We ran EAM (force field) on monoclinic Au7Cu3 (C2, monoclinic) and found that its cell volume per atom is 15.6 Å^3/atom.
When tetragonal CaMnPb2 (I-4m2, tetragonal) (-1% equibiaxial strain in (001)) is calculated with SevenNet-l3i5 (machine-learned potential), the cell volume per atom is 26.7 Å^3/atom.
We ran DFT (LDA) on hexagonal CuTe (P63/mmc, hexagonal) and found that its cell volume per atom is 23.2 Å^3/atom. Experimentally, CuTe (Pmmn) has a volume of 22.45 Å³/atom (diffraction).
When Sr2ZrHfO6 (Amm2) (at 2 GPa) is calculated with AM05, the cell volume per atom is 13.8 Å^3/atom.
We ran SCAN on alpha-GeTe and found that its cell volume per atom is 26.6 Å^3/atom. Experimentally, GeTe (Fm-3m) has a volume of 27.27 Å³/atom (diffraction).
When tetragonal ordered ZnS0.8Te0.2 (I-4m2, tetragonal) is calculated with DFT-PBEsol, the cell volume per atom is 20.8 Å^3/atom.
We ran MACE-MPA-0+D3(BJ) (machine-learned potential) on orthorhombic In2Al2PBi3 (Pmm2, orthorhombic) and found that its cell volume per atom is 31.1 Å^3/atom.
When tetragonal GeZnO2 (P4mm, tetragonal) (at 6 GPa) is calculated with rev-vdW-DF2, the cell volume per atom is 12.6 Å^3/atom.
When tetragonal SnS2 (I-42d, tetragonal) is calculated with PBE+D3(BJ), the cell volume per atom is 26.4 Å^3/atom.
When orthorhombic ordered Ga0.25Sc0.75N (Pmm2, orthorhombic) is calculated with DFT-PBE, the cell volume per atom is 13.1 Å^3/atom.
We ran DFT-PBE on La2NiZnS6 (R-3) (+2% biaxial strain in the (0001) plane) and found that its cell volume per atom is 20.3 Å^3/atom.
We ran MS2 on orthorhombic TiNbSiGe (Pmm2, orthorhombic) and found that its cell volume per atom is 15.7 Å^3/atom.
When rhombohedral Hf2ZrNbO8 (R3m, rhombohedral) is calculated with MACE-MPA-0 (machine-learned potential), the cell volume per atom is 10.9 Å^3/atom.
When MgCdZnTe3 (P3m1) (+0.5% biaxial strain in the (0001) plane) is calculated with SevenNet-l3i5 (machine-learned potential), the cell volume per atom is 33.7 Å^3/atom.
We ran MACE-MPA-0 (machine-learned potential) on rock-salt YBi (Fm-3m) and found that its cell volume per atom is 32.0 Å^3/atom.
We ran MACE-MPA-0 (machine-learned potential) on orthorhombic ZrNiGe2 (Pmn21, orthorhombic) (+2% equibiaxial strain in (010)) and found that its cell volume per atom is 16.6 Å^3/atom.